Simulation summary

crystal & symmetry & system & functional & remark & result & observed \\
\hline
TiWN & P3m1 & Mn substituting for W, 1 in 9 & PBEsol & - & density of states within about 0.4 eV of the Fermi energy 0.467 states/eV per atom; spin polarisation of the electronic states near the Fermi level 3.05 %; total spin moment per cell 1.607 Bohr magnetons; largest atomic spin magnetic moment 1.708 Bohr magnetons & - \\
iron rhodium (FeRh) & - & (110)-oriented film, t ≈ 10 Å, outermost Fe atoms replaced with Al & LDA & - & magnetization M 1.27 μB/atom & - \\
(11-20) ordered Cd0.5Zn0.5S0.5Se0.5 surface & #160 & 6.1 Å slab & PBE0@PBE & - & computed bandgap energy 3.53 eV & Cd0.5Zn0.5S0.5Se0.5 (wurtzite, P63mc): band gap 2.45 eV (film, 300 K, optical transmission) \\
awaruite (FeNi3) & - & - & PBE & - & magnetization M 1.18 μB/atom & saturation moment per atom 1.2 μB (Cu3Au type, 0 K, ordered state) \\
(100) Ag2CuSn surface & #31 & 9.2 Å slab & PBE & doubtful: it includes the strain energy of another functional's geometry & surface energy per unit area 0.52 J/m² & - \\
iron monosulfide (FeS) & #62 & (001)-oriented surface, 5.6 Å slab & WC & doubtful & surface energy per unit area 0.65 J/m² & - \\
ordered W0.25Mo0.75N & #187 & neutral Mo vacancy defect (site 2 of 2), supercell size: 32 atoms, reference: pure elements & PET-OMat-S (machine-learned potential) & - & E_f -0.13 eV & - \\
LaCu2 & P6/mmm & (10-11) surface, 5.3 Å film & AM05 & - & workfunction 1.55 eV & - \\